{"formula": "MgBe2B2O6", "sg": "Pnnm", "xc": "MACE-MPA-0 (machine-learned potential)", "cell volume per atom [Å3/atom]": 7.9}
{"formula": "AgInSe2", "sg": "P3m1", "experiment": "AgInSe2 (I-42d): volume 27.27 Å³/atom (diffraction)", "xc": "MACE-MPA-0 (machine-learned potential)", "cell volume per atom [Å3/atom]": 29.3}
{"formula": "ordered Mg0.5Zn0.5O", "sg": "P3m1", "xc": "PET-MAD-S 1.6 (machine-learned potential)", "cell volume per atom [Å3/atom]": 11.8}
{"formula": "In2GaP3", "sg": "Cm", "xc": "MACE-MPA-0 (machine-learned potential)", "cell volume per atom [Å3/atom]": 24.7}
{"formula": "B1 ScN", "experiment": "volume 10.94 Å³/atom (diffraction)", "xc": "PW91", "cell volume per atom [Å3/atom]": 11.4}
{"formula": "PbBi", "sg": "Fm-3m", "xc": "DFT-PBEsol", "cell volume per atom [Å3/atom]": 32.9}
{"formula": "rutile TiO2", "sg": "P42/mnm", "experiment": "volume 10.38 Å³/atom (diffraction)", "xc": "RPBE", "cell volume per atom [Å3/atom]": 10.9}
{"formula": "Ge", "experiment": "volume 22.64 Å³/atom (298 K, diffraction)", "xc": "RPBE", "cell volume per atom [Å3/atom]": 24.8}
{"formula": "Li2PdO2", "sg": "Immm", "experiment": "volume 10.41 Å³/atom (diffraction)", "xc": "MACE-MPA-0+D3(BJ) (machine-learned potential)", "cell volume per atom [Å3/atom]": 10.4}
{"formula": "ordered Cd0.8Zn0.2Se", "sg": "Cm", "xc": "PW91", "cell volume per atom [Å3/atom]": 28.8}
{"formula": "Zr2TiNb3", "sg": "P-6m2", "xc": "DFT-r2SCAN", "cell volume per atom [Å3/atom]": 19.4}
{"formula": "monoclinic Ga2O3", "experiment": "volume 10.44 Å³/atom (273 K, diffraction)", "xc": "revPBE+D3(BJ)", "cell volume per atom [Å3/atom]": 10.9}